Relaxed structures from a DFT study of interstitial Mn in GeSe (Pnma)

They can include metastable forms and reference structures, such as a clean host or a free molecule. Learned potentials proposed many of the starting structures, and made any amorphous part.

A periodic cell (Ge24MnSe24, charge -1, atomic moments summing to 2.3 μB), relaxed in r2SCAN+rVV10 with forces of up to 0.11 eV/Å left:
49
Lattice="0 -3.7969 -9.0978 0 -11.3908 0 -10.9665 0 -4.5489" pbc="T T T"
Ge -10.349 -10.52 -12.85
Se -9.313 -4.847 -11.488
Se -9.425 -12.438 -11.401
Se -9.407 -8.443 -11.432
Ge -6.895 -12.176 -10.832
Ge -6.89 -8.662 -10.825
Ge -6.741 -4.687 -10.825
Mn -10.871 -6.541 -10.35
Ge -1.357 -12.405 -9.614
Ge -1.413 -8.43 -9.336
Ge -1.379 -4.955 -9.286
Se -7.469 -10.419 -9.173
Se -6.997 -6.64 -9.179
Se -7.082 -2.789 -9.184
Se -3.799 -12.514 -9.063
Se -3.926 -8.743 -9.135
Se -3.933 -4.793 -9.096
Ge -9.363 -6.543 -8.46
Ge -9.562 -2.771 -8.549
Ge -10.591 -10.186 -8.337
Ge -4.291 -6.787 -7.458
Ge -4.065 -10.612 -7.398
Se -1.69 -6.753 -7.37
Ge -4.147 -2.982 -7.324
Se -9.226 -4.71 -6.875
Se -9.268 -12.382 -6.815
Se -1.574 -10.468 -6.751
Se -9.421 -8.422 -6.847
Se -1.606 -3.006 -6.79
Ge -6.832 -12.298 -6.296
Ge -6.861 -8.509 -6.167
Ge -6.692 -4.821 -6.159
Ge -1.183 -12.426 -5.212
Ge -1.12 -4.563 -4.804
Se -3.597 -8.596 -4.707
Se -7.198 -10.429 -4.554
Se -3.665 -12.439 -4.527
Se -7.233 -6.64 -4.531
Se -3.637 -4.858 -4.522
Se -6.985 -2.857 -4.549
Ge -1.086 -8.062 -4.365
Ge -9.472 -2.839 -4.22
Ge -9.739 -10.452 -4.042
Ge -4.044 -10.448 -3.016
Ge -4.238 -6.807 -2.987
Ge -4.045 -2.924 -2.812
Se -1.746 -6.808 -2.248
Se -1.61 -10.543 -2.133
Se -1.597 -2.889 -2.065

A periodic cell (Ge24MnSe24, charge -1, atomic moments summing to 3.8 μB), relaxed in r2SCAN+rVV10:
49
Lattice="0 -3.7969 -9.0978 0 -11.3908 0 -10.9665 0 -4.5489" pbc="T T T"
Ge -10.482 -10.51 -12.861
Se -9.231 -4.8 -11.57
Se -9.428 -8.423 -11.498
Se -9.425 -12.425 -11.443
Ge -6.948 -8.69 -10.868
Ge -6.906 -12.159 -10.829
Ge -6.704 -4.653 -10.837
Mn -10.877 -6.478 -10.482
Ge -1.385 -12.393 -9.565
Ge -1.519 -8.422 -9.265
Se -7.524 -10.423 -9.188
Se -4.013 -8.824 -9.232
Se -6.995 -6.659 -9.198
Ge -1.43 -5.008 -9.235
Se -3.986 -4.741 -9.164
Se -7.072 -2.776 -9.19
Se -3.822 -12.507 -9.03
Ge -9.519 -2.777 -8.477
Ge -9.341 -6.558 -8.36
Ge -10.713 -10.101 -8.343
Ge -4.554 -6.79 -7.653
Ge -4.102 -10.597 -7.394
Se -1.904 -6.787 -7.348
Ge -4.153 -2.999 -7.307
Se -9.17 -12.376 -6.782
Se -9.384 -8.457 -6.798
Se -9.132 -4.703 -6.795
Se -1.61 -3.021 -6.824
Se -1.583 -10.464 -6.727
Ge -6.745 -12.321 -6.268
Ge -6.828 -8.528 -6.196
Ge -6.602 -4.827 -6.133
Ge -1.112 -12.464 -5.22
Ge -1.13 -4.511 -4.798
Se -3.561 -8.632 -4.66
Se -3.601 -12.452 -4.502
Se -7.109 -10.436 -4.539
Se -7.122 -6.671 -4.55
Se -3.634 -4.86 -4.506
Se -6.903 -2.865 -4.513
Ge -1.164 -7.995 -4.338
Ge -9.401 -2.801 -4.346
Ge -9.646 -10.414 -4.093
Ge -4.228 -6.81 -2.959
Ge -4.004 -10.502 -2.949
Ge -4.021 -2.936 -2.81
Se -1.733 -6.816 -2.214
Se -1.584 -10.542 -2.063
Se -1.589 -2.927 -2.039

A periodic cell (Ge24MnSe24, charge -2, atomic moments summing to 3.1 μB), relaxed in r2SCAN+rVV10 with forces of up to 0.13 eV/Å left:
49
Lattice="0 -3.7969 -9.0978 0 -11.3908 0 -10.9665 0 -4.5489" pbc="T T T"
Se -9.43 -12.387 -11.646
Se -9.381 -4.649 -11.649
Se -9.343 -8.59 -11.531
Ge -6.989 -12.313 -10.923
Ge -6.9 -8.565 -10.92
Ge -6.89 -4.759 -10.923
Ge -1.492 -12.267 -9.63
Ge -1.421 -8.487 -9.599
Ge -1.532 -4.741 -9.614
Se -3.947 -12.253 -9.263
Se -7.299 -6.636 -9.303
Se -4.054 -4.687 -9.26
Se -7.317 -10.435 -9.191
Se -7.212 -2.854 -9.233
Se -3.84 -8.442 -8.976
Ge -9.689 -6.717 -8.53
Ge -9.588 -2.973 -8.504
Ge -9.74 -10.46 -8.43
Ge -4.242 -10.461 -7.524
Ge -4.392 -6.142 -7.247
Ge -4.243 -3.166 -7.198
Se -1.768 -2.75 -6.996
Se -9.262 -12.399 -6.851
Se -9.122 -4.831 -6.877
Se -1.787 -10.472 -6.716
Se -1.268 -6.868 -6.739
Se -9.322 -8.694 -6.618
Ge -6.718 -12.364 -6.263
Ge -6.76 -8.561 -6.253
Mn -2.517 -4.912 -6.067
Ge -6.571 -4.783 -6.116
Ge -0.073 -5.025 -5.311
Ge -1.449 -12.429 -5.146
Ge -1.394 -8.646 -4.968
Se -7.037 -10.474 -4.57
Se -7.16 -6.697 -4.553
Se -3.884 -12.383 -4.48
Ge -9.593 -10.333 -4.484
Se -7.189 -2.804 -4.51
Se -3.871 -8.455 -4.437
Se -4.139 -4.779 -4.278
Ge -9.682 -6.642 -4.168
Ge -9.696 -2.9 -4.129
Ge -4.183 -10.407 -2.842
Ge -4.215 -2.836 -2.706
Ge -4.152 -6.703 -2.478
Se -1.621 -6.561 -2.271
Se -1.699 -10.448 -2.192
Se -1.722 -2.83 -2.228

A periodic cell (Ge24MnSe24, charge -2, atomic moments summing to 3.2 μB), relaxed in r2SCAN+rVV10 with forces of up to 0.15 eV/Å left:
49
Lattice="0 -3.7969 -9.0978 0 -11.3908 0 -10.9665 0 -4.5489" pbc="T T T"
Ge -9.735 -14.232 -12.909
Se -9.357 -12.186 -11.381
Se -9.318 -4.733 -11.343
Ge -6.81 -12.195 -10.872
Se -9.152 -8.437 -10.785
Ge -6.849 -4.637 -10.781
Ge -6.527 -8.388 -10.581
Se -7.123 -2.687 -9.156
Se -3.854 -12.399 -9.066
Se -3.968 -8.556 -9.06
Se -6.989 -10.434 -9.04
Se -3.56 -4.767 -9.021
Ge -9.547 -10.211 -8.909
Ge -9.551 -6.772 -8.883
Se -7.011 -6.441 -8.934
Ge -9.6 -2.813 -8.672
Mn -0.096 -8.696 -7.748
Ge -4.234 -10.511 -7.396
Ge -4.131 -6.552 -7.397
Ge -4.158 -2.994 -7.421
Se -9.305 -12.279 -7.008
Se -9.362 -8.504 -7.018
Se -9.215 -4.57 -6.873
Se -1.629 -2.818 -6.766
Se -1.707 -10.402 -6.684
Se -1.601 -6.759 -6.742
Ge -6.922 -8.462 -6.28
Ge -6.725 -4.605 -6.179
Ge -6.862 -12.319 -6.099
Ge -1.074 -4.724 -5.175
Ge -1.317 -12.392 -5.041
Ge -1.534 -8.625 -4.798
Ge -9.768 -3.453 -4.71
Se -3.844 -12.357 -4.554
Se -7.278 -10.351 -4.555
Se -4.049 -8.542 -4.61
Se -7.3 -6.531 -4.589
Se -3.742 -4.734 -4.564
Se -7.28 -2.805 -4.448
Ge -9.822 -6.887 -4.296
Ge -4.262 -6.623 -2.949
Ge -4.077 -2.839 -2.858
Ge -4.192 -10.458 -2.83
Se -1.751 -10.437 -2.356
Se -1.75 -6.714 -2.315
Se -1.543 -2.962 -2.249
Ge -1.38 -8.661 -0.653
Ge -1.554 -4.863 -0.691
Ge -0.109 -1.321 -0.717

A periodic cell (Ge24MnSe24, charge -2, atomic moments summing to 1.9 μB), relaxed in r2SCAN+rVV10 with forces of up to 0.13 eV/Å left:
49
Lattice="0 -3.7969 -9.0978 0 -11.3908 0 -10.9665 0 -4.5489" pbc="T T T"
Se -9.427 -12.283 -11.555
Se -9.487 -4.6 -11.55
Se -9.335 -8.536 -11.494
Ge -6.96 -12.264 -10.885
Ge -6.884 -8.489 -10.896
Ge -6.972 -4.68 -10.903
Ge -1.356 -4.848 -9.646
Se -3.891 -12.346 -9.375
Se -7.279 -6.579 -9.264
Se -7.274 -10.374 -9.175
Se -3.827 -8.614 -9.165
Se -7.239 -2.775 -9.185
Se -3.827 -4.819 -8.867
Ge -9.724 -10.404 -8.482
Ge -9.665 -2.92 -8.492
Ge -9.689 -6.591 -8.435
Ge -4.22 -10.548 -7.606
Ge -4.261 -2.894 -7.228
Ge -4.595 -6.627 -7.147
Se -1.717 -2.745 -6.976
Se -9.109 -4.741 -6.883
Se -9.35 -12.327 -6.835
Se -1.768 -10.511 -6.786
Se -1.325 -6.892 -6.798
Se -9.344 -8.581 -6.717
Mn -2.789 -4.96 -6.366
Ge -6.852 -12.316 -6.206
Ge -6.797 -8.51 -6.233
Ge -6.103 -4.691 -5.997
Ge -0.371 -5.055 -5.277
Ge -1.355 -12.428 -5.157
Ge -1.379 -8.691 -5.04
Se -3.833 -12.407 -4.557
Se -7.157 -6.655 -4.561
Se -7.109 -10.411 -4.529
Se -3.859 -8.571 -4.431
Se -7.22 -2.673 -4.427
Ge -9.64 -10.266 -4.29
Se -4.121 -4.781 -4.349
Ge -9.652 -6.567 -4.147
Ge -9.709 -2.825 -4.054
Ge -4.153 -10.527 -2.855
Ge -4.22 -2.808 -2.776
Ge -4.156 -6.807 -2.487
Se -1.603 -6.634 -2.373
Se -1.737 -2.908 -2.265
Se -1.674 -10.543 -2.224
Ge -1.406 -8.547 -0.615
Ge -1.375 -4.804 -0.581

A periodic cell (Ge24MnSe24, charge -2, atomic moments summing to 4.3 μB), relaxed in r2SCAN+rVV10 with forces of up to 0.14 eV/Å left:
49
Lattice="0 -3.7969 -9.0978 0 -11.3908 0 -10.9665 0 -4.5489" pbc="T T T"
Se -9.305 -4.65 -11.653
Se -9.448 -12.344 -11.569
Se -9.444 -8.469 -11.433
Ge -7.018 -12.236 -10.861
Ge -6.962 -8.473 -10.867
Ge -6.824 -4.673 -10.877
Ge -1.503 -8.64 -9.689
Ge -10.776 -4.823 -9.739
Se -3.947 -12.446 -9.307
Se -3.983 -8.709 -9.321
Se -3.85 -4.809 -9.297
Se -7.186 -6.54 -9.223
Se -7.239 -2.815 -9.183
Se -7.322 -10.34 -9.128
Ge -9.571 -6.641 -8.512
Ge -9.62 -2.91 -8.472
Ge -9.753 -10.385 -8.358
Ge -4.318 -10.58 -7.667
Ge -4.133 -3.32 -7.28
Ge -4.169 -6.189 -7.208
Se -1.768 -6.865 -6.959
Se -1.681 -2.79 -7.003
Se -1.863 -10.515 -6.848
Se -9.21 -4.745 -6.773
Se -9.238 -12.246 -6.71
Se -9.359 -8.609 -6.557
Ge -6.713 -12.246 -6.208
Ge -6.798 -8.457 -6.184
Ge -6.67 -4.68 -6.047
Mn -2.256 -4.79 -5.748
Ge -1.45 -12.396 -5.219
Ge -1.565 -8.627 -5.143
Se -3.883 -12.478 -4.556
Se -7.028 -10.371 -4.514
Ge -9.588 -10.299 -4.503
Se -3.962 -8.587 -4.478
Se -7.238 -6.609 -4.475
Se -7.161 -2.74 -4.452
Se -4.169 -4.872 -4.232
Ge -9.758 -6.593 -4.054
Ge -9.679 -2.871 -4.134
Ge -4.162 -10.535 -2.891
Ge -4.184 -2.9 -2.73
Ge -4.195 -6.779 -2.388
Se -1.646 -6.706 -2.359
Se -1.662 -10.521 -2.307
Se -1.675 -2.942 -2.314
Ge -1.478 -8.576 -0.617
Ge -1.353 -1.036 -0.647

A periodic cell (Ge24MnSe24, charge -3), relaxed in r2SCAN+rVV10 with forces of up to 0.20 eV/Å left:
49
Lattice="0 -3.7969 -9.0978 0 -11.3908 0 -10.9665 0 -4.5489" pbc="T T T"
Ge -9.523 -14.144 -13
Ge -9.543 -10.316 -12.965
Ge -9.63 -6.71 -12.824
Se -8.945 -12.251 -11.392
Se -9.24 -4.654 -11.32
Ge -6.387 -8.814 -11.211
Se -9.022 -8.533 -11.183
Ge -6.386 -12.289 -10.936
Ge -6.77 -4.695 -10.599
Mn -5.363 -10.48 -10.071
Se -7.106 -2.673 -9.095
Se -3.762 -8.711 -9.032
Se -7.068 -6.586 -9.019
Se -3.848 -4.8 -8.978
Se -3.79 -12.143 -8.918
Ge -9.539 -6.529 -8.569
Ge -9.63 -2.698 -8.595
Ge -9.513 -10.294 -8.538
Se -6.961 -10.294 -8.372
Ge -4.154 -6.729 -7.39
Ge -4.154 -2.733 -7.201
Ge -3.887 -10.466 -7.059
Se -9.382 -4.575 -6.88
Se -9.409 -12.256 -6.829
Se -9.359 -8.373 -6.81
Se -1.587 -2.923 -6.815
Se -1.643 -6.74 -6.678
Ge -6.874 -12.207 -6.566
Se -1.416 -10.421 -6.619
Ge -6.807 -8.365 -6.566
Ge -6.899 -4.567 -6.331
Ge -1.432 -4.734 -5.081
Se -3.927 -12.463 -4.984
Ge -1.473 -12.473 -4.947
Ge -1.367 -8.599 -4.888
Se -7.102 -10.336 -4.772
Se -7.161 -6.379 -4.589
Se -3.967 -4.886 -4.562
Se -7.238 -2.724 -4.59
Se -3.952 -8.536 -4.497
Ge -5.093 -10.396 -3.112
Ge -5.031 -2.999 -3.113
Ge -3.99 -6.711 -2.788
Se -1.544 -6.651 -2.262
Se -2.002 -2.856 -2.33
Se -1.967 -10.445 -2.163
Ge -1.361 -4.623 -0.681
Ge -1.307 -8.608 -0.618
Ge -1.45 -1.013 -0.642

A periodic cell (Ge24MnSe24, charge +1, atomic moments summing to 3.8 μB), relaxed in r2SCAN+rVV10 with forces of up to 0.19 eV/Å left:
49
Lattice="0 -3.7969 -9.0978 0 -11.3908 0 -10.9665 0 -4.5489" pbc="T T T"
Se -9.255 -12.274 -11.553
Se -9.272 -8.486 -11.452
Se -9.327 -4.718 -11.444
Ge -6.792 -8.416 -10.891
Ge -6.733 -12.302 -10.788
Ge -6.832 -4.669 -10.833
Ge -1.359 -8.606 -9.633
Ge -1.402 -4.821 -9.623
Se -7.152 -10.372 -9.18
Se -7.193 -6.587 -9.164
Se -3.891 -4.968 -9.169
Se -7.172 -2.777 -9.13
Se -3.872 -12.458 -9.003
Se -3.844 -8.711 -8.993
Ge -9.689 -6.597 -8.643
Ge -9.654 -2.843 -8.531
Ge -9.488 -10.46 -8.45
Ge -4.234 -3.14 -7.458
Ge -4.595 -10.581 -7.407
Ge -4.18 -6.798 -7.375
Se -9.388 -8.522 -6.934
Se -9.333 -4.742 -6.89
Se -1.761 -2.989 -6.905
Se -9.262 -12.321 -6.816
Se -1.2 -10.239 -6.762
Se -1.704 -6.651 -6.728
Mn -2.742 -12.043 -6.345
Ge -6.849 -8.503 -6.306
Ge -6.817 -4.689 -6.284
Ge -6.758 -12.276 -6.152
Ge -0.126 -11.972 -5.279
Ge -1.399 -4.702 -5.094
Ge -1.318 -8.428 -4.974
Se -7.248 -10.345 -4.565
Se -3.799 -8.651 -4.561
Se -7.144 -6.613 -4.639
Se -7.19 -2.841 -4.563
Se -3.862 -4.822 -4.518
Se -4.132 -12.405 -4.366
Ge -9.746 -10.516 -4.062
Ge -9.644 -6.489 -4.112
Ge -9.683 -2.825 -4.034
Ge -4.164 -6.76 -2.878
Ge -4.228 -10.448 -2.787
Ge -4.172 -2.995 -2.778
Se -1.745 -10.531 -2.219
Se -1.701 -6.701 -2.221
Se -1.654 -2.93 -2.246
Ge -1.371 -8.606 -0.569

A periodic cell (Ge24MnSe24, charge +1, atomic moments summing to 3.8 μB), relaxed in r2SCAN+rVV10:
49
Lattice="0 -3.7969 -9.0978 0 -11.3908 0 -10.9665 0 -4.5489" pbc="T T T"
Ge -9.737 -14.253 -13.133
Ge -10.601 -10.641 -12.853
Se -9.347 -8.504 -11.53
Se -9.303 -4.844 -11.512
Se -9.478 -12.437 -11.397
Ge -6.925 -12.24 -10.973
Ge -6.866 -8.6 -10.947
Ge -6.753 -4.61 -10.95
Mn -10.812 -6.748 -10.364
Ge -1.404 -12.41 -9.657
Ge -1.439 -4.853 -9.303
Se -7.119 -2.779 -9.253
Se -7.262 -10.417 -9.237
Ge -1.489 -8.313 -9.241
Se -6.988 -6.619 -9.245
Se -3.979 -4.742 -9.151
Se -3.826 -12.417 -9.053
Se -3.963 -8.714 -9.113
Ge -9.564 -2.867 -8.59
Ge -9.709 -10.443 -8.536
Ge -9.304 -6.626 -8.335
Ge -4.756 -6.718 -7.639
Ge -4.064 -10.558 -7.353
Ge -4.239 -2.921 -7.39
Se -1.888 -6.644 -7.114
Se -9.214 -12.364 -6.909
Se -9.196 -8.543 -6.829
Se -9.143 -4.73 -6.827
Se -1.714 -2.895 -6.8
Se -1.578 -10.429 -6.63
Ge -6.737 -12.264 -6.264
Ge -6.689 -8.479 -6.085
Ge -6.623 -4.818 -6.146
Ge -1.242 -12.405 -5.086
Ge -1.421 -4.733 -5.143
Se -3.644 -8.567 -4.611
Se -7.013 -2.82 -4.599
Se -3.705 -12.397 -4.451
Se -7.184 -10.444 -4.515
Se -7.134 -6.63 -4.513
Se -3.797 -4.795 -4.471
Ge -1.183 -8.277 -4.189
Ge -9.488 -2.892 -4.224
Ge -4.222 -6.78 -2.896
Ge -4.013 -10.45 -2.837
Ge -4.038 -2.875 -2.758
Se -1.552 -10.516 -2.165
Se -1.695 -6.734 -2.209
Se -1.591 -2.878 -2.029

A periodic cell (Ge24MnSe24, charge -1, atomic moments summing to 3.7 μB), relaxed in r2SCAN+rVV10 with forces of up to 0.10 eV/Å left:
49
Lattice="0 -3.7969 -9.0978 0 -11.3908 0 -10.9665 0 -4.5489" pbc="T T T"
Se -9.457 -12.371 -11.589
Se -9.321 -4.608 -11.639
Se -9.449 -8.488 -11.446
Ge -6.989 -12.235 -10.921
Ge -6.963 -8.476 -10.877
Ge -6.816 -4.693 -10.852
Ge -1.512 -8.629 -9.682
Ge -10.8 -4.744 -9.688
Se -3.954 -12.451 -9.296
Se -3.982 -8.697 -9.29
Se -3.832 -4.816 -9.271
Se -7.332 -10.374 -9.195
Se -7.187 -6.554 -9.19
Se -7.157 -2.8 -9.178
Ge -9.784 -10.398 -8.47
Ge -9.567 -6.587 -8.457
Ge -9.477 -2.962 -8.42
Ge -4.325 -10.583 -7.657
Ge -4.113 -3.309 -7.274
Ge -4.124 -6.196 -7.189
Se -1.662 -2.777 -6.988
Se -9.285 -12.326 -6.868
Se -1.724 -6.828 -6.905
Se -1.879 -10.508 -6.839
Se -9.343 -8.621 -6.665
Se -9.171 -4.754 -6.738
Ge -6.719 -12.294 -6.254
Ge -6.769 -8.482 -6.221
Ge -6.561 -4.702 -5.959
Mn -2.275 -4.74 -5.697
Ge -1.471 -12.374 -5.198
Ge -1.58 -8.63 -5.12
Se -3.905 -12.461 -4.563
Se -7.079 -10.412 -4.59
Ge -9.635 -10.272 -4.455
Se -3.984 -8.567 -4.47
Se -7.246 -6.66 -4.475
Se -7.184 -2.728 -4.458
Se -4.203 -4.864 -4.206
Ge -9.774 -6.599 -4.073
Ge -9.704 -2.875 -4.113
Ge -4.182 -10.519 -2.893
Ge -4.206 -2.863 -2.723
Ge -4.205 -6.782 -2.366
Se -1.681 -10.515 -2.319
Se -1.655 -6.699 -2.346
Se -1.701 -2.94 -2.32
Ge -1.348 -1.029 -0.665
Ge -1.489 -8.581 -0.622

A periodic cell (Ge24MnSe24, charge -1, atomic moments summing to 2.6 μB), relaxed in r2SCAN+rVV10 with forces of up to 0.10 eV/Å left:
49
Lattice="0 -3.7969 -9.0978 0 -11.3908 0 -10.9665 0 -4.5489" pbc="T T T"
Se -9.323 -12.341 -11.636
Se -9.292 -8.49 -11.48
Se -9.39 -4.697 -11.48
Ge -6.826 -8.468 -10.886
Ge -6.922 -4.698 -10.867
Ge -6.84 -12.281 -10.845
Ge -1.414 -8.601 -9.577
Ge -1.462 -4.843 -9.613
Se -7.262 -10.397 -9.198
Se -7.219 -6.595 -9.167
Se -3.972 -4.969 -9.23
Se -7.224 -2.769 -9.188
Se -3.768 -12.406 -8.891
Se -3.895 -8.725 -8.95
Ge -9.684 -10.411 -8.467
Ge -9.685 -6.606 -8.485
Ge -9.67 -2.779 -8.474
Ge -4.305 -3.117 -7.507
Ge -4.23 -6.777 -7.403
Ge -4.543 -10.419 -7.049
Se -1.847 -3.08 -6.936
Se -9.234 -12.284 -6.845
Se -1.157 -10.213 -6.812
Se -9.318 -8.416 -6.757
Se -9.288 -4.7 -6.808
Se -1.725 -6.66 -6.732
Mn -2.647 -12.078 -6.518
Ge -6.768 -8.478 -6.27
Ge -6.616 -12.28 -6.207
Ge -6.77 -4.695 -6.2
Ge -0.247 -12.084 -5.378
Ge -1.412 -4.725 -5.095
Ge -1.235 -8.438 -5.009
Se -7.167 -10.372 -4.571
Se -4.067 -12.396 -4.502
Se -3.731 -8.65 -4.548
Se -7.059 -6.586 -4.513
Se -3.874 -4.857 -4.493
Se -7.15 -2.823 -4.523
Ge -9.677 -10.518 -4.189
Ge -9.592 -6.521 -4.183
Ge -9.657 -2.835 -4.069
Ge -4.179 -10.473 -2.822
Ge -4.141 -6.763 -2.805
Ge -4.214 -2.947 -2.827
Se -1.707 -10.579 -2.266
Se -1.659 -6.697 -2.199
Se -1.706 -2.948 -2.225
Ge -1.307 -8.655 -0.614

A periodic cell (Ge24MnSe24, charge -3), relaxed in r2SCAN+rVV10 with forces of up to 0.11 eV/Å left:
49
Lattice="0 -3.7969 -9.0978 0 -11.3908 0 -10.9665 0 -4.5489" pbc="T T T"
Ge -10.503 -10.453 -12.809
Se -9.301 -4.964 -11.564
Se -9.476 -12.462 -11.452
Se -9.472 -8.376 -11.403
Ge -6.74 -4.781 -10.894
Ge -6.946 -12.209 -10.848
Ge -6.984 -8.697 -10.846
Mn -10.862 -6.451 -10.304
Ge -1.448 -12.291 -9.589
Ge -1.421 -8.449 -9.331
Ge -1.386 -4.951 -9.259
Se -7.059 -2.846 -9.254
Se -7.514 -10.473 -9.176
Se -6.994 -6.689 -9.23
Se -3.921 -4.772 -9.062
Se -3.887 -12.456 -9.048
Se -3.928 -8.688 -9.037
Ge -9.41 -6.49 -8.555
Ge -9.518 -2.904 -8.492
Ge -10.797 -10.029 -8.311
Se -1.59 -6.715 -7.368
Ge -4.102 -10.572 -7.342
Ge -4.162 -6.722 -7.349
Ge -4.108 -2.937 -7.313
Se -9.057 -4.77 -6.867
Se -1.6 -2.986 -6.862
Se -9.243 -12.469 -6.807
Se -9.47 -8.374 -6.839
Se -1.587 -10.464 -6.685
Ge -6.832 -12.371 -6.294
Ge -6.914 -8.563 -6.232
Ge -6.293 -4.876 -6.019
Ge -1.093 -12.512 -5.216
Ge -0.834 -4.637 -4.801
Se -3.575 -8.553 -4.749
Se -7.229 -10.472 -4.59
Se -3.763 -4.83 -4.556
Se -3.617 -12.431 -4.507
Se -7.089 -6.721 -4.526
Se -6.915 -2.897 -4.506
Ge -1.054 -7.868 -4.395
Ge -9.425 -2.913 -4.312
Ge -9.775 -10.52 -4.059
Ge -4.064 -10.393 -3.064
Ge -4.421 -6.777 -3.075
Ge -4.082 -2.934 -2.826
Se -1.863 -6.747 -2.214
Se -1.681 -10.478 -2.084
Se -1.627 -2.9 -2.038

A periodic cell (Ge24MnSe24, atomic moments summing to 3.1 μB), relaxed in r2SCAN+rVV10 with forces of up to 0.13 eV/Å left:
49
Lattice="0 -3.7969 -9.0978 0 -11.3908 0 -10.9665 0 -4.5489" pbc="T T T"
Ge -10.506 -10.537 -12.855
Se -9.27 -4.83 -11.551
Se -9.41 -8.429 -11.501
Se -9.456 -12.439 -11.438
Ge -6.942 -12.172 -10.863
Ge -6.942 -8.681 -10.887
Ge -6.689 -4.636 -10.879
Mn -10.891 -6.538 -10.416
Ge -1.366 -12.377 -9.617
Se -7.543 -10.409 -9.2
Ge -1.501 -8.424 -9.237
Se -7.003 -6.631 -9.231
Ge -1.42 -4.964 -9.224
Se -7.078 -2.789 -9.213
Se -3.796 -12.484 -9.057
Se -3.998 -8.777 -9.137
Se -3.972 -4.745 -9.13
Ge -9.543 -2.799 -8.578
Ge -9.331 -6.584 -8.397
Ge -10.394 -10.287 -8.335
Ge -4.623 -6.746 -7.612
Ge -4.055 -10.615 -7.363
Se -1.864 -6.763 -7.268
Ge -4.141 -2.955 -7.316
Se -9.244 -12.386 -6.851
Se -9.159 -4.709 -6.878
Se -9.362 -8.449 -6.813
Se -1.611 -2.997 -6.787
Se -1.56 -10.456 -6.687
Ge -6.785 -12.278 -6.313
Ge -6.804 -8.487 -6.16
Ge -6.626 -4.833 -6.159
Ge -1.157 -12.44 -5.186
Ge -1.125 -4.521 -4.791
Se -3.561 -8.6 -4.67
Se -7.176 -10.422 -4.566
Se -6.969 -2.849 -4.579
Se -3.624 -12.442 -4.489
Se -7.163 -6.637 -4.532
Se -3.638 -4.818 -4.505
Ge -1.104 -8.177 -4.315
Ge -9.452 -2.847 -4.291
Ge -9.727 -10.445 -4.067
Ge -4.225 -6.78 -2.97
Ge -3.954 -10.479 -2.936
Ge -4.02 -2.919 -2.783
Se -1.721 -6.794 -2.247
Se -1.539 -10.535 -2.092
Se -1.594 -2.92 -1.988

A periodic cell (Ge24MnSe24, charge +2, atomic moments summing to 4.5 μB), relaxed in r2SCAN+rVV10:
49
Lattice="0 -3.7969 -9.0978 0 -11.3908 0 -10.9665 0 -4.5489" pbc="T T T"
Ge -9.793 -14.334 -13.029
Se -9.257 -12.295 -11.504
Se -9.181 -8.528 -11.481
Se -9.272 -4.769 -11.384
Ge -6.708 -12.279 -10.66
Ge -6.809 -4.702 -10.693
Ge -6.18 -8.457 -10.541
Ge -1.413 -12.228 -9.586
Ge -1.304 -4.869 -9.495
Se -3.912 -12.54 -9.219
Se -7.207 -2.783 -9.06
Se -7.036 -10.367 -9.024
Se -3.92 -8.594 -9.031
Se -7.043 -6.573 -8.973
Se -3.823 -4.799 -9.002
Ge -9.553 -6.634 -8.568
Ge -9.697 -2.839 -8.517
Ge -10.171 -10.411 -8.104
Ge -4.809 -10.668 -7.674
Ge -4.094 -6.712 -7.264
Ge -4.111 -2.887 -7.336
Se -9.335 -4.722 -6.882
Se -9.366 -12.391 -6.769
Se -1.547 -10.453 -6.783
Se -9.369 -8.398 -6.756
Se -1.528 -6.64 -6.83
Se -1.569 -2.872 -6.795
Ge -6.864 -8.405 -6.363
Ge -6.855 -12.362 -6.293
Ge -6.799 -4.681 -6.302
Ge -0.445 -12.347 -5.503
Ge -0.354 -8.499 -5.548
Ge -1.238 -4.748 -5.097
Se -7.312 -10.382 -4.72
Se -7.17 -6.569 -4.616
Se -7.113 -2.82 -4.584
Se -4.111 -8.601 -4.497
Se -3.736 -4.75 -4.532
Se -4.109 -12.331 -4.442
Mn -2.433 -10.458 -4.411
Ge -9.658 -6.585 -4.117
Ge -9.605 -2.834 -4.053
Ge -5.285 -10.438 -3.138
Ge -4.203 -6.648 -2.872
Ge -4.127 -2.865 -2.814
Se -1.743 -6.686 -2.288
Se -1.633 -2.847 -2.204
Se -1.401 -10.462 -2.124
Ge -1.398 -4.809 -0.6

A periodic cell (Ge24MnSe24, charge +1, atomic moments summing to 3.8 μB), relaxed in r2SCAN+rVV10:
49
Lattice="0 -3.7969 -9.0978 0 -11.3908 0 -10.9665 0 -4.5489" pbc="T T T"
Se -9.3 -12.276 -11.562
Se -9.284 -8.51 -11.616
Se -9.32 -4.644 -11.563
Ge -6.895 -4.655 -10.874
Ge -6.848 -12.264 -10.823
Ge -6.856 -8.424 -10.821
Ge -1.465 -12.384 -9.588
Ge -1.454 -8.514 -9.583
Se -7.27 -10.366 -9.201
Se -7.364 -6.543 -9.191
Se -7.239 -2.76 -9.182
Se -3.899 -8.576 -9.051
Se -3.813 -4.785 -9.055
Se -3.914 -12.405 -9.031
Ge -9.863 -6.91 -8.822
Ge -9.744 -10.48 -8.603
Ge -9.701 -2.808 -8.533
Ge -4.157 -10.494 -7.358
Ge -4.134 -6.674 -7.378
Ge -4.111 -2.923 -7.34
Se -9.294 -12.284 -6.892
Se -9.204 -8.585 -6.938
Se -1.654 -10.45 -6.825
Se -1.644 -6.677 -6.826
Se -1.603 -2.881 -6.806
Se -9.119 -4.459 -6.724
Ge -6.629 -8.514 -6.364
Mn -10.432 -6.461 -6.382
Ge -6.761 -12.236 -6.338
Ge -6.585 -4.533 -6.255
Ge -1.264 -12.345 -5.153
Ge -1.343 -8.541 -5.129
Ge -1.261 -4.786 -5.147
Se -7.085 -10.356 -4.658
Se -6.924 -6.579 -4.664
Se -3.728 -12.391 -4.554
Se -3.849 -8.618 -4.599
Se -3.777 -4.762 -4.586
Se -7.016 -2.675 -4.555
Ge -9.589 -10.388 -4.189
Ge -9.536 -2.779 -4.232
Ge -9.354 -6.604 -4.063
Ge -4.562 -6.704 -3.102
Ge -4.178 -10.519 -2.89
Ge -4.137 -2.895 -2.876
Se -1.709 -10.437 -2.229
Se -1.895 -6.686 -2.151
Se -1.671 -2.879 -2.223
Ge -1.35 -0.946 -0.562
